Calculations on ordered Mg₀.₂₅Zn₀.₇₅O [P3m1] (-0.5% equibiaxial strain in (0001)) with PBE yield a calculated lowest direct bandgap of 1.135 eV. In experiments on Mg0.25Zn0.75O (alloy, wurtzite, P63mc), the band gap is 3.8 eV (film, 300 K, optical absorption).
Calculations on ordered Ge₀.₂₅Si₀.₇₅ [P3m1] (+1.2% equibiaxial strain in (0001)) with PBE yield a calculated lowest direct bandgap of 0.481 eV.
Calculations on HfZrGe₂O₈ [Pm] (with the lattice vectors of HfZrTi₂O₈) with PBE yield a calculated lowest direct bandgap of 3.184 eV.
With LDA, we obtain for ScPb₂BiO₆ [Amm2] (with the lattice vectors of ScPb₂NbO₆) (remark: doubtful: the gap is so narrow that the bands may be crossed or inverted) a calculated lowest direct bandgap of 0.064 eV.